Formula & Symmetry & Case & Functional & Remark & Result & observed \\
\hline
Hf2Nb2CN3 & P4/mmm, tetragonal & neutral N vacancy (next to 4 Hf and 2 Nb), 32-atom host supercell & GAM & - & density of states within about 0.4 eV of the Fermi level 0.398 states/eV per atom & - \\
ordered In0.5Al0.5S & P-1, triclinic & - & r2SCAN meta-GGA & - & bulk modulus 22 GPa & - \\
WNi3 & I4/mmm & (100) surface, 8.9 Å film & mBEEF & - & density of states within about 0.2 eV of the Fermi level 0.813 states/eV per atom & - \\
Au2Ag12In5 & - & film, in (100) orientation,, ≈13-Å-thick layer, indices in the ordered crystal's lattice basis & HSE06 hybrid DFT & - & computed band gap 0.0 eV & - \\
Sr2BiSbO4BrCl & Pm, monoclinic & - & GGA-PBEsol & - & volume 22 Å³/atom & - \\
Li2O & Pnma & - & rigid-ion Morse (force field) & - & volume 8 Å³/atom & Li2O (Fm-3m): volume 8.22 Å³/atom (diffraction) \\
Ba2SrAg & R3m, rhombohedral & neutral H interstitial, 28-atom supercell, elemental reference states & HSE06 hybrid DFT & doubtful: it includes the strain energy of another functional's geometry & formation energy -0.9 eV & - \\
Ca2Mg3Ag & P63/mmc, hexagonal & (10-10) surface, 10.5 Å thick & HSE06 hybrid DFT & doubtful: it includes the strain energy of another functional's geometry & surface energy 0.7 J/m2 & - \\